Simulation summary

optB88-vdW gives ordered NbS₀.₅SeTe₀.₅ (space group P3m1) (under biaxial strain of +0.5% in the (0001) plane) a mean atomic volume of 23.7 Å3/atom.

DFT (r2SCAN) predicts that ordered Cd₀.₂₅Hg₀.₂₅Zn₀.₅S (space group P3m1) has a lowest Γ-point phonon frequency excluding acoustic modes (imaginary reported as negative) of 28.15 1/cm.

PET-MAD-S 1.6 (machine-learned potential) gives ordered Sn₀.₅Ge₀.₅Sb₂Se₄ (space group Cm) (under uniaxial strain of +0.5% in the [100] direction) a mean atomic volume of 29.1 Å3/atom.

DFT-PBEsol gives BePr₃PSe₄ (space group P4̄3m) (at p = 2 GPa) a net spin moment of 0.67 Bohr magnetons per atom.

PBE+D3(BJ) predicts that ordered W₀.₅Mo₀.₅S₀.₅Se₁.₅ (space group P3m1) ([112̄0] axis strained by +1.6%, remaining dimensions unchanged) has a ⟨dNN⟩ of 2.489 Å, a shortest S–neighbor distance in the first coordination shell of 2.412 Å and a longest S–X distance (X = first-shell neighbor) of 2.429 Å.

DFT-PBEsol gives AgCuAl2Se4 (space group I-4) a B0 of 68 GPa.

DFT-PBEsol predicts that NaYF₄ (space group R3̄m) (under uniaxial strain of +1% in the [0001] direction) has a calculated energy gap of 6.66 eV.

DFT-PBE predicts that MnCoPt₃Fe₃ (space group P4̄m2) has a calculated energy gap of 0.00 eV.

MACE-MPA-0 (machine-learned potential) gives Sc₂SiO₅ (space group Cmc2₁) a shear modulus (VRH average) of 72.17 GPa, a Young's modulus E in the Hill approximation of 189.1 GPa, a Poisson's ratio (Hill) of 0.310, a polycrystalline longitudinal sound velocity of 8.638 km/s, a transverse acoustic velocity vT in polycrystalline form of 4.535 km/s and a θD from the mean sound velocity of 664.9 K.

MS2 predicts that InAl5As6 (space group P3m1) (+3.6% shear strain between [1-100] and [11-20]) has a conduction-band effective mass of 0.34 m0.

DFT-PBE gives CuSn₅O₆ (space group Cm) a mean atomic volume of 18.8 Å3/atom.

PBE+D3(BJ) gives B2 AuZn a C44 of 59.67 GPa and a Poisson's ratio (Hill) of 0.419. In experiments on AuZn (Pm-3m), the C44 is 54.52 GPa (single crystal, ultrasonic pulse echo).